DFT results

With PBEsol, we obtain for WC-type NbN [P-6m2] a cell volume per atom of 10.7 Å3/atom. Measurements on it find a volume of 10.44 Å³/atom (diffraction).
With PW91, we obtain for Ga1 Sb1 (uniaxially strained by +1% along [001]) a cell volume per atom of 29.9 Å3/atom.
With WC, we obtain for O1 Zn1 a cell volume per atom of 11.8 Å3/atom. As measured, O1 Zn1 (P63mc) has a volume of 11.90 Å³/atom (293 K, diffraction).
With vdW-DF-cx, we obtain for Ta1 Ti1 W2 [No. 123] a cell volume per atom of 16.2 Å3/atom.